Within PET-OMat-S (machine-learned potential), Ge3Sn2 in R3m, no. 160 is found to have a volume of 28.8 Å³ per atom. Al3Ga3In2P6Sb2 in Cm, no. 8 was studied in r²SCAN, where its volume equals 23.8 Å³ per atom. In experiments on AgCNO (R-3), the volume is 16.27 Å³/atom (diffraction). trigonal silver fulminate (AgCNO) was studied in rev-vdW-DF2, where its volume equals 16.5 Å³ per atom. Within BEEF-vdW, AlIn3P4 in R-3m, no. 166 (external pressure of 6 GPa) is found to have a volume of 18.8 Å³ per atom. In the lab, BH2N (P43212) at ambient pressure shows a volume of 10.14 Å³/atom (diffraction). Within HSE06+D3(BJ), BH2N in P4_32_12, no. 96 (external pressure of 1 GPa) is found to have a volume of 8.6 Å³ per atom. Within r2SCAN+rVV10+SOC, Ag2Al6CoRu in P3m1, no. 156 is found to have a volume of 15.7 Å³ per atom. Within GGA-PBEsol, Cu2PdSn in R3m, no. 160 (external pressure of 2.5 GPa) is found to have a volume of 14.3 Å³ per atom. AsRb2Tl in Amm2, no. 38 was studied in HSE06, where its volume equals 40.6 Å³ per atom. Within GGA-PBEsol, CuCdAlTe3 in Cm is found to have a volume of 29.2 Å³ per atom. Within GGA-PBEsol, AlB3NP3 in Pm, no. 6 is found to have a volume of 11.7 Å³ per atom. Within r2SCAN+D3(BJ)-ATM, C6H8FNSe2 in P4_1, no. 76 is found to have a volume of 10.5 Å³ per atom. Within r2SCAN+D3(BJ), C5N4 in R3c is found to have a volume of 13.8 Å³ per atom. In experiments on AgAl (R-3m), the volume is 17.18 Å³/atom (diffraction). Within EAM (force field), AgAl in Pmma, no. 51 is found to have a volume of 17.0 Å³ per atom. Ni2Si2TiW in P2_1/m, no. 11 (external pressure of 2.5 GPa) was studied in r²SCAN, where its volume equals 12.6 Å³ per atom. OsHBr2Cl4 in C2/m (-1% biaxial strain in the (100) plane) was studied in CHGNet 0.3.0+D3(BJ) (machine-learned potential), where its volume equals 24.1 Å³ per atom. In the lab, unstrained Rb2CoF6 (Fm-3m) shows a volume of 16.82 Å³/atom (diffraction). Within MACE-MPA-0 (machine-learned potential), Rb2CoF6 in Fm-3m (-3.6% uniaxial strain along [001]) is found to have a volume of 18.0 Å³ per atom. Pd5NiGe4 in Pm was studied in HSE06, where its volume equals 15.4 Å³ per atom. Within r²SCAN, ClEu2H3 in P-3m1, no. 164 (+0.8% (0001) biaxial strain) is found to have a volume of 15.9 Å³ per atom. Within GGA-PBEsol, CaLa2Mg3Ni4 in C222, no. 21 is found to have a volume of 20.0 Å³ per atom. Within GGA-PBEsol, AsLaPdRhSb in P4/nmm, no. 129 (-3% (001) biaxial strain) is found to have a volume of 19.7 Å³ per atom. Experiment gives AgAlTe2 (I-42d) at ambient pressure a volume of 29.31 Å³/atom (diffraction). Within GGA-PBEsol, chalcopyrite AgAlTe2 (external pressure of 4.5 GPa) is found to have a volume of 27.9 Å³ per atom. CSi7 in P-4m2, no. 115 (+3% uniaxial strain parallel to [110]) was studied in MEAM (force field), where its volume equals 17.8 Å³ per atom. Ag2GeSiTe4 in Fmm2, no. 42 (+2% uniaxial strain parallel to [001]) was studied in r²SCAN, where its volume equals 31.0 Å³ per atom. When CaMgC2O6 (R-3) is measured, the volume is 10.69 Å³/atom (diffraction). Within rVV10, dolomite CaMgC2O6 in R-3 is found to have a volume of 10.8 Å³ per atom.